| formula | symmetry | functional | volume [Å^3/atom] | experiment |
|---|---|---|---|---|
| K3TbDy2O6 | C2/m | r2SCAN meta-GGA | 16.1 | - |
| Cs6AgO2 | C2/m | r2SCAN+rVV10 | 45.6 | - |
| C15H15F3N2O2S | P-1 | r2SCAN+rVV10 | 9.6 | - |
| Ba3Ag9Ga2 | Immm | r2SCAN meta-GGA | 24.1 | - |
| CrV2Se4S2 | P3m1 | r2SCAN+rVV10 | 20.2 | - |
| Ba2CuIO6 | I4/mmm | r2SCAN meta-GGA | 13.9 | - |
| La2Pd3ZnP4 | P-4m2 | r2SCAN meta-GGA | 18.2 | - |
| ordered NbRuSb0.5As0.5 | Pm | r2SCAN meta-GGA | 18.5 | - |
| Mg2RuRhAs2 | Ibam | r2SCAN meta-GGA | 16.9 | - |
| SrPdIn5 | P4/mmm | r2SCAN meta-GGA | 25.0 | - |
| CdGeO3 perovskite | Pnma | r2SCAN meta-GGA | 10.3 | CdGeO3 (C2/c): volume 13.41 Å³/atom (diffraction) |
| Rb2TiSe3 | Cmcm | r2SCAN+rVV10 | 31.4 | - |
| LaAlGeO5 | C2/c | r2SCAN meta-GGA | 12.0 | - |
| NdPd2Ge | Pnma | r2SCAN meta-GGA | 19.2 | - |
| KRu2P2 | I4/mmm | r2SCAN meta-GGA | 20.2 | - |
| Ba2In2O5 | C2/m | r2SCAN meta-GGA | 17.2 | Ba2In2O5 (Ima2): volume 16.97 Å³/atom (diffraction) |
| Nb10Sn7 | P-31m | r2SCAN meta-GGA | 19.6 | - |
| MgIn4Sn5 | P4/mmm | r2SCAN meta-GGA | 26.2 | - |
| FeSnF4 | P-1 | r2SCAN+U | 13.9 | - |
| La2C2Se | C2/c | r2SCAN meta-GGA | 21.9 | - |
| La2Ir2Ag | Immm | r2SCAN meta-GGA | 22.8 | - |
| La2NiIr4Si3 | P-4m2 | r2SCAN meta-GGA | 17.5 | - |
| FeSc2SnO6 | P1 | r2SCAN+U | 11.7 | - |
| La6Ir3Au | P21/m | r2SCAN meta-GGA | 29.9 | - |